r²SCAN predicts that Ni3Sn4 (space group C2/m) (at 20 GPa) has a lattice parameter along the a axis of 11.65 Å, a cell parameter along the b axis of 3.886 Å, a c of 5.013 Å, a mass density of 9.911 g/cc, a mean NN distance of 2.482 Å and a shortest Ni nearest-neighbour distance of 2.435 Å. As measured, Ni3Sn4 (C2/m) has a = 12.214, b = 4.06, c = 5.219 Å (diffraction, on the paper's own axes). As measured, Ni3Sn4 (C2/m) at ambient pressure has a density of 8.65 g/cm³ (298 K).

BEEF-vdW predicts that Y$_{2}$Si$_{2}$Se$_{7}$ (space group No. 12) has an electron band mass of 0.32 mₑ.